Calculated properties

compound & space group & experimental value & functional & volume [Å³/atom] \\
\hline
ordered Mg$_{0.25}$Cd$_{0.5}$Zn$_{0.25}$Te$_{0.25}$S$_{0.75}$ & P1 & - & PET-OMat-S (machine-learned potential) & 26.1 \\
Ga3Al2Sb5 & R3m & - & PET-OMat-S (machine-learned potential) & 30.1 \\
Na$_{3}$Au$_{3}$Sb$_{2}$ & R$\bar{3}$m & - & PET-MAD-S 1.6 (machine-learned potential) & 25.2 \\
ZnHfO$_{3}$ & R3c & - & MACE-MPA-0+D3(BJ) (machine-learned potential) & 11.7 \\
T2-phase sodium niobium oxide & - & NaNbO3 (Pbcm): volume = 11.92 Å³/atom (diffraction) & MACE-MPA-0 (machine-learned potential) & 12.5 \\
Cd$_{3}$SeTe$_{2}$ & Imm2 & - & MACE-MPA-0 (machine-learned potential) & 34.4 \\
WCoMo$_{2}$ & C2/m & - & EAM (force field) & 15.1 \\
ordered Mg$_{0.5}$Cd$_{0.5}$I$_{2}$ & C2/m & - & PET-OMat-S+D3(BJ) (machine-learned potential) & 34.7 \\